At the PET-OMat-S (machine-learned potential) level, CsOsF6 (R-3) (+1.5% uniaxial strain along [1-100]) shows a volume of 19.8 Å^3/atom.
In experiments on unstrained KZrF5 (P-1), the volume is 13.64 Å³/atom (293 K, diffraction). According to r2SCAN+SOC, KZrF5 (#71) (-0.5% biaxial strain in the (001) plane) has a volume of 20.0 Å^3/atom.
At the PBEsol+DMFT level, Sc2TiNbO7 (#8) shows a maximum dynamically screened moment of a d shell in the paramagnetic state of 0.275 μB, a max. instantaneous d moment of 1.431 μB and a QP mass enhancement of 1.404.
At the DFT-HSE06 level, SrZnPd4 (Cmmm) shows a S-wave velocity of the polycrystalline material of 2.191 km s⁻¹ and a θ_D from the mean sound velocity of 276.1 K.